According to GGA-PBEsol, Ni2PtMn3Sb3 (#156) has a D(E) averaged from about 0.2 eV below to about 0.2 eV above E_F of 0.247 states/eV per atom, a spin polarization around the Fermi energy of 91.80 % and a highest spin magnetic moment among all atomic sites of 3.697 μ_B. At the DFT-LDA level, ScAgBr4 (#166) shows a D(E) averaged from about 0.2 eV below to about 0.2 eV above E_F of 0.959 states/eV per atom. According to GGA-PBE, YTiO3 (R-3c) has a D(E) averaged from about 0.2 eV below to about 0.2 eV above E_F of 0.338 states/eV per atom, a spin polarization around the Fermi energy of 86.17 % and a highest spin magnetic moment among all atomic sites of 0.963 μ_B. Experimentally, YTiO3 (Pnma) has an ordered moment of 0.753 μB (for Ti, 2 K, neutron powder diffraction). At the RPBE level, CdPbPSb (R3m) shows a D(E) averaged from about 0.2 eV below to about 0.2 eV above E_F of 0.462 states/eV per atom and a Fermi velocity averaged over the Fermi surface of 3.973 10⁵ m/s. At the PW91 level, δ-WN (P-6m2) shows a D(E) averaged from about 0.2 eV below to about 0.2 eV above E_F of 0.510 states/eV per atom and a Fermi velocity averaged over the Fermi surface of 7.117 10⁵ m/s. According to GGA-PBEsol, NbTaC2 (#123) (under an applied pressure of 10 GPa) has a D(E) averaged from about 0.2 eV below to about 0.2 eV above E_F of 0.321 states/eV per atom and a Fermi velocity averaged over the Fermi surface of 8.861 10⁵ m/s. According to SCAN, NbOF2 (#123) has a D(E) averaged from about 0.2 eV below to about 0.2 eV above E_F of 0.512 states/eV per atom and a Fermi velocity averaged over the Fermi surface of 4.001 10⁵ m/s. According to GGA-PBE, TiPt4Si3 (#6) has a D(E) averaged from about 0.2 eV below to about 0.2 eV above E_F of 0.350 states/eV per atom. At the GGA-PBEsol level, SnCuIn2 (#12) (under an applied pressure of 0.5 GPa) shows a D(E) averaged from about 0.2 eV below to about 0.2 eV above E_F of 0.387 states/eV per atom and a Fermi velocity averaged over the Fermi surface of 11.14 10⁵ m/s. According to DFT-LDA, ReVSe4 (#187) (under an applied pressure of 3 GPa) has a D(E) averaged from about 0.2 eV below to about 0.2 eV above E_F of 0.883 states/eV per atom and a highest spin magnetic moment among all atomic sites of 0.000 μ_B. According to r²SCAN, PdFeTiSi2 (#119) has a D(E) averaged from about 0.2 eV below to about 0.2 eV above E_F of 0.598 states/eV per atom. At the DFT-LDA level, Ta2TiZrSi2 (#38) (under an applied pressure of 12 GPa) shows a D(E) averaged from about 0.2 eV below to about 0.2 eV above E_F of 0.826 states/eV per atom.